Simulation summary

Task: estimate the r²SCAN result for PtPd6Ag (space group Fm-3m, No. 225).
Answer: atomic volume 15 Å³ per atom

Task: estimate the r²SCAN result for AgPt (space group P4/nmm, No. 129).
Answer: atomic volume 16 Å³ per atom

Experimentally, Ag (Fm-3m) has a volume of 17.05 Å³/atom (293 K, diffraction).
Task: estimate the LDA result for Ag (space group Fm-3m, No. 225).
Answer: atomic volume 16 Å³ per atom

Q: What does MS2 give for InAl2NAs2 (space group I-4m2, No. 119) (under biaxial strain of +3% in the (001) plane)?
A: The atomic volume is 19 Å³ per atom.

Q: What does r2SCAN+D4 give for In4Se3S (space group R3m, No. 160) (pressurized to 1.5 GPa)?
A: The atomic volume is 28 Å³ per atom.

Task: estimate the TM result for BaSrNb2O6 (space group Fm-3m).
Answer: atomic volume 14 Å³ per atom

Q: What does GFN1-xTB (tight binding) give for Ga5P3As2 (space group I-4m2)?
A: The atomic volume is 23 Å³ per atom.

Q: What does PET-MAD-S 1.6 (machine-learned potential) give for In3GaPSb3 (space group R3m, No. 160)?
A: The atomic volume is 31 Å³ per atom.

Q: What does PET-MAD-S 1.6 (machine-learned potential) give for Ca2BiSb2 (space group Immm, No. 71)?
A: The atomic volume is 31 Å³ per atom.

Task: estimate the PET-OMat-S (machine-learned potential) result for In2AlAs2N (space group Imm2, No. 44).
Answer: atomic volume 22 Å³ per atom

Task: estimate the WC result for BaZn4GeSi2 (space group P4/mmm).
Answer: atomic volume 19 Å³ per atom

Q: What does LDA give for NiAl2 (space group Fm-3m)?
A: The atomic volume is 15 Å³ per atom.

Task: estimate the HSE result for CsKTe (space group F-43m, No. 216).
Answer: atomic volume 54 Å³ per atom

Task: estimate the r²SCAN result for Zn3In3As2PTe3 (space group Cm, No. 8).
Answer: atomic volume 28 Å³ per atom

Q: What does r²SCAN give for Mn4ZnSSeTe3 (space group Cm, No. 8) (remark: not the ground state)?
A: The atomic volume is 28 Å³ per atom.

Q: What does GGA-PBEsol give for Pb2Zn3S2Te3 (space group R3m, No. 160)?
A: The atomic volume is 30 Å³ per atom.